DFT results

Al3IrZr2 (P63/mmc, No. 194) by r2SCAN+DMFT at 600 K with a fixed double counting -> magnetic-ion character at the poorer band edge in DMFT, set to 0 if gapless or if a wide band determines the gap 0.00 %
Ru5Si4Zn (R-3m, No. 166) by r²SCAN -> formation energy per atom -0.59 eV atom⁻¹
Gd2CoSn4 (Pnma) by r²SCAN -> bulk modulus B_0 75 GPa
stannite CdCu2S4Sn (I-42m, No. 121) by r²SCAN -> mass density 4.75 g/cc, energy relative to competing phases 6 meV/atom [lab value: density = 4.77 g/cm³ (tetragonal, calculated from X-ray cell)]
F5SbSr (Pbcm, No. 57) by r²SCAN -> atomic volume 15.5 Å^3/atom [lab value: volume = 15.55 Å³/atom (diffraction)]
IrSc2(331) surface (Fd-3m, No. 227) by r²SCAN -> E_surf 1.56 J/m2
AlCr3Mg2S8 (R-3m, No. 166) by r²SCAN -> formation energy per atom -1.30 eV atom⁻¹
Heusler AlFe2Mn(110) surface by r²SCAN -> electron work function 4.79 eV